First-principles data

BaIr2P2 (space group I4/mmm) by DFT-PBE -> bulk modulus 100 GPa
Y₂PtTl (space group P2₁/m, No. 11) by DFT-r2SCAN -> volume 25 Å³ per atom
LiNiAsO₄ (space group Imma, No. 74) by DFT-r2SCAN -> formation energy -1.6 eV per atom
boron subphosphide (space group R3̄m, No. 166) by AFQMC on cohesion (against r2SCAN) -> correction by AFQMC to the cohesive energy -0.16 eV per atom
K₃Cu₃As₂ (space group R3̄m, No. 166) by DD-r2SCANH with spin-orbit coupling -> computed band gap 2.3 eV
Rb₂CoPdF₆ (space group C2/m, No. 12) by r2SCAN+U -> volume 16 Å³ per atom
iron cobaltite (space group I4₁/amd, No. 141) by r2SCAN+U -> volume 10 Å³ per atom
rock-salt potassium bromide by r2SCAN0 -> magnetic moment 0.0 μB per atom
silver hexachlororhenate (space group R3̄, No. 148) by r2SCAN+rVV10 -> largest atomic moment 1.77 μB, magnetisation 0.00 T, lead of parallel spins over the best other order -21 meV per magnetic atom
rubidium hexafluorosilicate (space group Fm3̄m, No. 225) by the Bethe-Salpeter equation (on r2SCAN's bands) -> binding energy of the lowest singlet exciton by the Bethe-Salpeter equation 1.798 eV, height of the first bright exciton above the lowest singlet 617 meV, total oscillator strength of the first bright exciton 9.87 per nm³, best-polarised oscillator strength of the first bright exciton 9.9 per nm³, height of the lowest singlet exciton above the lowest triplet 229.2 meV
Gd₂AsCl₂ (space group P3̄m1, No. 164) by r2SCAN+rVV10 -> largest atomic moment 7.04 μB, magnetisation 0.00 T, size of the spin polarisation at Fermi level 0.0 %, lead of parallel spins over the best other order -11 meV per magnetic atom
ordered Sr₀.₅Ca₀.₅At₂ (space group P2/m, No. 10) by r2SCAN+rVV10 -> formation energy -1.6 eV per atom
Li5CuN2 (space group P6/mmm) by DFT-r2SCAN -> density 2.43 g/cm³, energy above competing phases 7 meV/atom, cohesive energy 3.09 eV/atom
β-BaCu₄S₃ by DFT-r2SCAN -> volume 18 Å³ per atom; vs experimental value: volume = 18.24 Å³/atom (diffraction)
Li₂Mn₃F₁₂ (space group P1̄, No. 2) by r2SCAN+U -> computed least direct gap 1.07 eV
SiO2 (space group I-4m2) by DFT-r2SCAN -> bulk modulus 25 GPa; vs experimental value: SiO2 (amorphous, fused quartz): bulk modulus = 36.9 GPa (293 K)